Calculated properties

Y2Ni3MnGe4 in P-4m2, No. 115, (001) in-plane biaxial strain of -2.4%, no out-of-plane cell relaxation / DFT (PBEsol) / density of electronic states g(E) within roughly 0.2 eV on either side of the Fermi level: 0.539 states/eV per atom / largest atomic spin magnetic moment: 2.008 μB / mean in-plane stress (negative in compression): -6.857 GPa
Pb2Cd3SeTe4 in Immm / DFT (PBEsol) / atomic volume: 29 A^3/atom
ZrPb in Cmcm, No. 63 / DFT (PBEsol) / atomic volume: 24 A^3/atom
Ta2Co3NiSi4 in C222, No. 21 / DFT (r2SCAN) / calculated density: 9.418 g/cm3 / average nearest-neighbor distance: 2.317 Å / a: 5.067 Å / unit-cell parameter b: 9.749 Å / lattice constant c: 5.067 Å / average Ta-site bond length (16 nearest neighbors): 2.903 Å
Pd2SnSb in Amm2 / hybrid DFT (HSE06) / calculated bandgap: 0.0 eV
InGaZnO4 in R3m, No. 160, (11-20) in-plane biaxial strain of +3%, no out-of-plane cell relaxation / DFT (r2SCAN) (remark: doubtful) / m_h* (harmonic average over directions): 1.169 mₑ
Sr2YO3 in P-3m1, No. 164, ordering with P3m1 symmetry, 17% of pairs unlike / HISS+SOC / calculated bandgap: 0.0 eV
YFeB in P4/nmm, No. 129 / DFT (PBEsol) / atomic volume: 16 A^3/atom
Ga4Al3P4As3 in R3m, No. 160 / DFT (r2SCAN) / formation energy from the elements: -0.6 eV per atom
Pu2Rh2In in P4/mbm, No. 127, [100] axis strained by +2.4%, remaining dimensions unchanged / DFT (PBEsol) / density of electronic states g(E) within roughly 0.2 eV on either side of the Fermi level: 2.785 states/eV per atom / spin polarization around the Fermi energy: 83.22 % / largest atomic spin magnetic moment: 4.599 μB / ΔE vs. the undeformed cell: 5.306 meV per atom / uniaxial stress (+ tensile, − compressive): 3.339 GPa
Cs2LiInCl6 in Fm-3m, No. 225, in the Cs2LiFeCl6 lattice / TPSS (remark: doubtful) / m_h* (harmonic average over directions): 1.375 mₑ
Pb2TcO4 in I4/mmm, No. 139 / r²SCAN+rVV10 / density of electronic states g(E) within roughly 0.2 eV on either side of the Fermi level: 0.282 states/eV per atom
ZnAg2SnS4 in I222, No. 23 / PET-OMAD-S (machine-learned potential) (remark: doubtful: it relaxed to a cell whose proportions differ from the given one's by over 8%) / atomic volume: 21 A^3/atom
MnCo4In5 in P4/mmm / PET-OMat-S (machine-learned potential) / formation energy from the elements: 0.1 eV per atom
wurtzite-derived Zn2PN3, (001) in-plane biaxial strain of +2%, no out-of-plane cell relaxation / hybrid DFT (HSE06) / calculated bandgap: 3.9 eV; vs experimental value: unstrained Zn2PN3 (Cmc21): band gap 3.8 eV (powder, 295 K, diffuse reflectance)
SrHfO3 in Cmcm, No. 63, ε_[100] = +1%, uniaxial / WC / calculated bandgap: 3.7 eV; vs experimental value: unstrained SrHfO3 (cubic perovskite, Pm-3m): band gap 6.1 eV